Calculated properties

| crystal | symmetry | case | theory | remark | maximum zone-center phonon frequency (no LO-TO splitting) [cm^-1] | lab value |
|---|---|---|---|---|---|---|
| VCoSi | F-43m, No. 216 | uniaxial [001] strain of +2% | PET-OMat-S+D3(BJ) (machine-learned potential) | without LO-TO splitting | 376 | - |
| lithium aluminum hydride | P-43m, No. 215 | ε_biax = +1.5% in the (110) plane | DFT (PBEsol) | without LO-TO splitting | 1875 | unstrained LiAlH4 (P21/c): highest zone-centre phonon = 1837 cm⁻¹ (Raman) |
| K2SbNbO6 | Pmm2, No. 25 | - | DFT (PBEsol) | without LO-TO splitting | 787 | - |
| wurtzite zinc selenide | P6_3mc, No. 186 | - | DFT-LDA | without LO-TO splitting | 223 | ZnSe (zinc blende, F-43m): highest zone-centre phonon = 205 cm⁻¹ (powder, 300 K, Raman scattering) |
| Ta4VN5 | P-6m2, No. 187 | - | PET-OMat-S (machine-learned potential) | without LO-TO splitting | 614 | - |
| CoCu3 | Pm-3m | - | DFT (PBE) | without LO-TO splitting | 245 | - |
| KO | P-62m | - | DFT (PBEsol) | without LO-TO splitting | 865 | KO (Cmce): highest zone-centre phonon = 762 cm⁻¹ (powder, Raman) |
| GaAlAsSb | Pmm2, No. 25 | ε_biax = -1% in the (001) plane | DFT-LDA | without LO-TO splitting | 358 | - |
| gallium selenide | - | two-dimensional structure | DFT (r2SCAN) | without LO-TO splitting | 308 | - |
| Sb3AsSe3 | R3m, No. 160 | - | PET-MAD-S 1.6 (machine-learned potential) | without LO-TO splitting | 243 | - |
| CsAgCl2 | Cmcm, No. 63 | - | DFT (PBEsol) | without LO-TO splitting | 222 | - |
| ScCu2GaO4 | P-3m1, No. 164 | - | MACE-MPA-0 (machine-learned potential) | without LO-TO splitting | 680 | - |
| BiInO2Se | I4mm, No. 107 | - | SevenNet-0 (machine-learned potential) | without LO-TO splitting | 484 | - |
| Hf2V2WMo | C2/m, No. 12 | - | SevenNet-0 (machine-learned potential) | without LO-TO splitting | 189 | - |
| CuPt-ordered In2PAs | - | ε_biax = +3% in the (0001) plane | PW91 | without LO-TO splitting | 286 | - |
| GePb3 | P2/m, No. 10 | - | DFT (r2SCAN) | without LO-TO splitting | 179 | - |
| La2ScAlO6 | P4/mmm | at 5 GPa | DFT (PBEsol) | without LO-TO splitting | 787 | - |
| TeSnO4 | Cmmm, No. 65 | - | DFT (PBEsol) | without LO-TO splitting | 651 | - |
| HfZr2Se6 | I4/mmm, No. 139 | - | MACE-MPA-0 (machine-learned potential) | without LO-TO splitting | 174 | - |
| TiAl3-type NbGa3 | - | at 5 gigapascals | DFT (PBE) | without LO-TO splitting | 260 | - |
| ScGa2AlN4 | P-42m, No. 111 | - | DFT (PBEsol) | without LO-TO splitting | 692 | - |
| CaFCl | P4/nmm, No. 129 | lattice parameters set to SrFCl values | PET-OMat-S (machine-learned potential) | without LO-TO splitting | 286 | - |
| copper(I) bromide-IV | - | - | PBE+D3(BJ) | without LO-TO splitting | 174 | CuBr (F-43m): highest zone-centre phonon = 135 cm⁻¹ (77 K, inelastic neutron scattering) |
| cobalt(II) fluoride | P4_2/mnm, No. 136 | ε_biax = +1.6% in the (001) plane | DFT (PBEsol) | without LO-TO splitting | 443 | - |